Within r²SCAN+rVV10, a (103)-oriented In2BiSe surface [I41/amd] is found to have a surface energy of 0.54 J m⁻².

Within DD-r²SCANH with spin-orbit coupling, MgGeAs2 [I-42d] is found to have a DD-r²SCANH direct–fundamental gap difference E_g,dir − E_g of 0.00 eV.

Within DFT (r2SCAN), a (11-22)-oriented NbZn2 Laves phase surface is found to have a work function Φ of 4.24 eV.

RbZnCl3 [Cmc21] was studied in G0W0 with the Bethe-Salpeter equation (from r²SCAN), where its calculated G0W0+BSE optical gap equals 6.57 eV, its lowest direct exciton energy (G0W0+BSE) equals 6.57 eV and its calculated E_b of the optical-gap exciton equals 0.87 eV.

Within DFT (r2SCAN), CoIr5 [Cmmm] is found to have a largest atom-resolved magnetic moment of 2.03 μB, a volume magnetization μ_0M of 0.00 T, an abs(P(E_F)) of 0.00 % and an energy of the lowest non-ferromagnetic order relative to the ferromagnetic state of -145 meV per magnetic atom.

The (211) surface of Ca4Al6O13 [I-43m] was studied in DFT (r2SCAN) (remark: may be polar), where its surface energy equals 1.79 J m⁻².

Cu2HgSiS4 [Pmn21] was studied in DFT (r2SCAN), where its magnetic moment equals 0.00 Bohr magnetons per atom.

Mn2Fe3Al3 [Cm] was studied in DFT (r2SCAN), where its heat of formation equals -0.20 eV atom⁻¹.

BaSr2(AsO4)2 [R-3m] was studied in AFQMC on cohesion (against r²SCAN), where its auxiliary-field quantum Monte Carlo correction to the cohesive energy equals 0.00 eV atom⁻¹.

Within DFT (r2SCAN), Zr3V3C [Fd-3m] is found to have a largest atom-resolved magnetic moment of 1.28 μB, a volume magnetization μ_0M of 0.00 T, an abs(P(E_F)) of 0.00 % and an energy of the lowest non-ferromagnetic order relative to the ferromagnetic state of -7 meV per magnetic atom.

Within hybrid DFT (HSE06), CdSb2 [I4122] is found to have a calculated E_g (direct) of 0.68 eV.

TiV2C3 [C2/m] was studied in DFT (r2SCAN), where its atomic volume equals 9.3 Å^3/atom.

ZrTiSb [I4/mmm] was studied in DFT (r2SCAN), where its heat of formation equals -0.73 eV atom⁻¹.

Within hybrid DFT (HSE06), Ba2NdRuO6 [C2/m] (remark: 4f levels left out) is found to have a calculated VBM–CBM gap of 2.32 eV.

Within DFT (r2SCAN), Mn4Co8GaSi3 [R-3m] is found to have a bulk elastic modulus of 227 GPa.

Within DFT (r2SCAN), MgNi2Si2 [I4/mmm] is found to have an atomic volume of 13.8 Å^3/atom.

a (31-1)-oriented BaAl4O7 surface [C2/c] was studied in DFT (r2SCAN), where its surface energy equals 1.23 J m⁻².

η-Ti4Cu2O (treated as non-magnetic) was studied in DFT (r2SCAN), where its modulus of elasticity in shear equals 73.1 GPa and its elastic modulus (E) equals 191 GPa.

Within hybrid DFT (HSE06), TlOH·H2O [P21/c] is found to have a calculated VBM–CBM gap of 4.03 eV.

BaNb2O3(AsO4)2 [R-3m] was studied in DFT (r2SCAN), where its heat of formation equals -2.34 eV atom⁻¹.

Within DFT (r2SCAN), LuFe4B [P6/mmm] is found to have a heat of formation of -0.19 eV atom⁻¹.

Within DFT (r2SCAN), CaMgSi [P4/nmm] is found to have an atomic volume of 23.3 Å^3/atom. Experimentally, CaMgSi (Pnma) has a volume of 22.93 Å³/atom (296 K, diffraction).

Within DFT (r2SCAN), a (131)-oriented VCoB3 surface [Cmcm] (treated as non-magnetic) is found to have a surface energy of 2.46 J m⁻².

Within DFT (r2SCAN), the (20-1) surface of HgCdSeS [Cc] is found to have a surface energy of 0.31 J m⁻².

Within DFT (r2SCAN), Sr3N2 [P-3m1] is found to have an atomic volume of 25.1 Å^3/atom.

Within DFT (r2SCAN), the (001) surface of Sm3Co2Ge4 [C2/m] is found to have a surface energy of 1.13 J m⁻².

Within DFT (r2SCAN), a (311)-oriented Ti3Zn3C surface [Fd-3m] is found to have a surface energy of 2.20 J m⁻².

Within DFT (r2SCAN), ZrTiZnN [Cmcm] is found to have an atomic volume of 13.9 Å^3/atom.

Ba3La(CN2)2F5 [Cm] was studied in hybrid DFT (HSE06), where its calculated E_g (direct) equals 5.34 eV, its theoretical density equals 4.95 g/cm3 and its E_compound − E_competing phases equals 11 meV/atom.

Zn4Si2O7(OH)2 [Imm2] was studied in DFT (r2SCAN), where its theoretical density equals 3.33 g/cm3, its E_compound − E_competing phases equals 28 meV/atom and its atomisation energy per atom equals 4.69 eV atom⁻¹.

Within PBEsol+DMFT at 600 K with a fixed double counting, paramagnetic, TiMnPt2 [P4/mmm] is found to have a calculated paramagnetic-phase band gap from dynamical mean-field theory of 0.0 eV, a largest single-axis instantaneous local moment from dynamical mean-field theory of 3.41 μB and a DMFT long-time local moment along one axis in the paramagnetic state, maximum over sites of 3.14 μB.

Within r²SCAN+D4, Sb8Se3 [R-3m] is found to have an atomic volume of 29.4 Å^3/atom.